DFT results

DFT-r2SCAN predicts that BaTi2O5 [Pnma, No. 62] has a volume of 14 Å³/atom. When BaTi2O5 (C2) is measured, the volume is 12.70 Å³/atom (293 K, diffraction). DFT-r2SCAN gives a dilute S solute in ordered TiGe0.5Si1.5 [C2221, No. 20] (remark: it replaces Ge) a heat of solution at saturation of 1.26 eV and a change of volume of -3.0 Å³ per solute atom.